DFT results

Crystal, Space group, Case, Functional, Remark, Result, measured
CaSc2Si2, P4mm, -, DFT (PBEsol), -, lattice constant a 4.786 Å; lattice constant c 6.326 Å; density 2.134 g/cm³; mean distance to the nearest neighbour 2.671 Å, -
Ta2VC3, Immm, -, MACE-MPA-0 (machine-learned potential), -, volume 10.6 Å³/atom, -
MoSSe, -, 2D sheet, DFT (PBEsol), doubtful, ionization energy 5.32 eV, -
Co2PdNi2, R-3m, (0001)-plane biaxial strain: +2%, DFT (PBEsol), -, strain normal to the (0001) plane -1.263 %, -
ZrTiTaN3, P-3m1, P-3m1 order with 0% unlike pairs, DFT (PBE), doubtful: it includes the strain energy of another functional's geometry, energy relative to the P3m1 order 17.44 meV/atom, -
Ba4GaTaO8, C2/m, "under uniaxial strain of +3.6% in the [100] direction, other dimensions fixed", MACE-MPA-0 (machine-learned potential), -, "energy relative to the unstrained cell 10.09 meV/atom; uniaxial stress, positive in tension 5.029 GPa", -
Cr2Cl5, C2/c, -, DFT (PBE), -, theoretical band gap 0.26 eV, -
Cd5HgS5Se, P3m1, pressurized to 0.5 GPa, PBE+D3(BJ), -, theoretical band gap 0.49 eV, -
W5Mo, Cmmm, uniaxial strain ε = -1% along [100], DFT (PBE), -, longest distance from Mo to its first shell of neighbours 2.756 Å; mean transverse strain 0.290 %, -
CuCd2GaS4, I-42m, -, r2SCAN meta-GGA, -, energy of formation -0.75 eV/atom, -
InAuAlAs3, Cm, -, r2SCAN meta-GGA, -, volume 25.1 Å³/atom, -
BaMnSb2, I4/mmm, -, MACE-MPA-0 (machine-learned potential), -, volume 30.8 Å³/atom, volume 31.22 Å³/atom (diffraction)
Sn2SiGeO8, P1, +0.8% biaxial strain in the (010) plane, DFT (PBEsol), -, volume 18.3 Å³/atom, -
SrCaPt3O8, R3m, uniaxial strain ε = -1.6% along [11-20], PET-OMAD-S (machine-learned potential), -, "energy relative to the unstrained cell 1.533 meV/atom; uniaxial stress, positive in tension -2.244 GPa", -
NiAg, R-3m, "+3% biaxial strain in (11-20), no Poisson relaxation", DFT (PBE), -, "density of states at the Fermi level 1.096 states/eV per atom; mean Fermi velocity 3.103 10⁵ m/s; energy relative to the unstrained cell 21.56 meV/atom; mean in-plane stress, positive in tension 7.561 GPa", -
Ge3Si7, Imm2, (001)-plane biaxial strain: +1.5%, r2SCAN meta-GGA, -, mean electron mass 0.26 m_e, -